Computed values

At the r2SCAN+rVV10 level, PbTeO3 [P21/m] (+2% uniaxial strain along [010]) shows a volume of 17.1 Å³/atom. Experiment gives unstrained PbTeO3 (C2/c) a volume of 17.46 Å³/atom (295 K, diffraction).
At the HSE06@PBE level, Ge3Si3N8 [Pm] (+0.5% uniaxial strain along [001]) shows a calculated band gap Eg of 4.65 eV.
At the DFT-LDA level, Al4Se3S [P3m1] (+3% biaxial strain in the (0001) plane) shows a calculated band gap Eg of 0.94 eV.
At the PBE+U level, LiGaV2O7 [C2] shows a maximum atom-resolved spin moment of 0.000 μ_B.
According to GGA-PBE, Sc3InN4 [C2/m] has a me* of 0.48 m_e.
According to SevenNet-l3i5 (machine-learned potential), Li2Hg2Sn2Sb3As [Fmm2] has a minimum optical phonon frequency ω_min at the Γ point (imaginary modes negative) of -38.35 1/cm.
At the GGA-PBEsol level, PbSiAs2 [R3m] shows a volume of 26.6 Å³/atom.
At the revPBE level, YBaCuFeO5 [P4mm] (-1.5% uniaxial strain along [001]) shows an electronic DOS in a window of about ±0.2 eV centered on the Fermi energy of 0.244 states/eV per atom, a spin polarization ratio near the Fermi energy of -5.98 % and a maximum atom-resolved spin moment of 3.060 μ_B.
According to r2SCAN meta-GGA, BiScAl2O6 [I-42m] has a volume of 10.0 Å³/atom.
At the PW91 level, CoNiAl2 [Cmmm] (-0.5% biaxial strain in the (001) plane) shows an electronic DOS in a window of about ±0.2 eV centered on the Fermi energy of 0.648 states/eV per atom.
According to DFT-LDA, Sb3B5N8 [P3m1] (remark: doubtful: it includes the strain energy of another functional's geometry) has a ΔHf of -0.17 eV/atom.
At the optB88-vdW level, Rb2NaSbCl6 [Fm-3m] shows a calculated band gap Eg of 3.11 eV.